First-principles data

B6N5P in No. 187 / GFN1-xTB (tight binding) (remark: without LO-TO splitting) / highest phonon wavenumber at q = 0 (without LO–TO splitting) 2021 1/cm
MoV3O8 in No. 12, -0.75% biaxial strain in the (001) plane / r2SCAN / magnetic moment per atom 0.4 μB per atom
HfVO4 in P-421m, no spin / PBEsol / volume per atom 11 Å3/atom
alpha-beryllium oxide, +3.6% biaxial strain in the (0001) plane / GW (G0W0@PBE) / calculated band gap Eg 9.3 eV [expt.: unstrained BeO (P63mc): band gap = 10.6 eV]
K2OsCl5Br in No. 107, -3% biaxial strain in the (001) plane / PBE / lattice parameter a 6.890 Å / c lattice constant 10.47 Å / crystal density 3.512 g/cm³ / mean nearest-neighbour distance 2.608 Å / distance from chlorine to the closest atom in its first coordination shell 2.341 Å / maximum first-shell Cl–neighbour separation r_max 2.371 Å
LaCu2Ge2 in I4/mmm / PBEsol / lattice parameter a 4.176 Å / c lattice constant 10.09 Å / crystal density 7.761 g/cm³ / mean nearest-neighbour distance 2.594 Å [expt.: a = 4.265, c = 10.17 Å (CeAl2Ga2 type)]
InBiPBr, sheet, +4% biaxial strain in its plane / PBE (remark: doubtful) / VBM depth below vacuum 5.4 eV
CsCl-type lithium auride / PET-OMat-S (machine-learned potential) (remark: without LO-TO splitting) / highest phonon wavenumber at q = 0 (without LO–TO splitting) 322 1/cm
Mg3ZnO4 in No. 156, +1.5% biaxial strain in the (11-20) plane / rigid-ion Morse (force field) / volume per atom 12 Å3/atom
perovskite potassium magnesium hydride, -0.75% biaxial strain in the (001) plane / SevenNet-l3i5 (machine-learned potential) (remark: without LO-TO splitting) / highest phonon wavenumber at q = 0 (without LO–TO splitting) 951 1/cm
GeScSbTe4 in No. 119 / PBE / volume per atom 31 Å3/atom
TiRhCu2Al8 in No. 89 / SevenNet-0 (machine-learned potential) (remark: doubtful: it relaxed to a cell whose proportions differ from the given one's by over 8%) / wavenumber of the lowest-lying optical phonon at the Brillouin zone centre (negative if imaginary) 50.34 1/cm
tetragonal PbTiO3 in P4mm, on the lattice of BaTiO3 / PBE / calculated band gap Eg 1.8 eV
Ge8Se3Te5 in No. 8 / PET-OMAD-S (machine-learned potential) / volume per atom 25 Å3/atom
CuAu-ordered InGaSb2 in No. 115, +1% biaxial strain in the (001) plane, other dimensions held / LDA (remark: without LO-TO splitting) / highest phonon wavenumber at q = 0 (without LO–TO splitting) 199 1/cm
nitratine (sodium nitrate) in No. 167, +1.5% biaxial strain in the (0001) plane, other dimensions held / PBE / calculated band gap Eg 3.0 eV
perovskite cesium calcium fluoride / PBEsol / isotropic Poisson ratio (VRH) 0.269 / speed of sound (longitudinal, polycrystalline) 4.713 km s⁻¹ / S-wave velocity of the polycrystalline material 2.649 km s⁻¹ / Debye temperature from elastic constants 333.7 K
B8 aluminum phosphide, +1% biaxial strain in the (0001) plane, other dimensions held / r2SCAN / wavenumber of the lowest-lying optical phonon at the Brillouin zone centre (negative if imaginary) 168.7 1/cm
cubic SrTiO3 in Pm-3m, started as Pm-3m / rigid-ion Morse (force field) / volume per atom 12 Å3/atom [expt.: volume = 11.91 Å³/atom (diffraction)]
TaMo4 in No. 166 / PBEsol / formation energy 0.3 eV atom⁻¹
cryolite-type Na3LuF6 / PBEsol / volume per atom 14 Å3/atom
tin(IV) fluoride (SnF4) in No. 139, +1.6% biaxial strain in the (001) plane / SCAN / hole effective mass (harmonic mean over directions) 3.236 m_0
NiAl7 in No. 187, +2.25% biaxial strain in the (0001) plane / SCAN / DOS within ~0.2 eV of EF 0.377 states/eV per atom
NiAuSn8 in No. 21 / vdW-DF-cx / DOS within ~0.2 eV of EF 0.415 states/eV per atom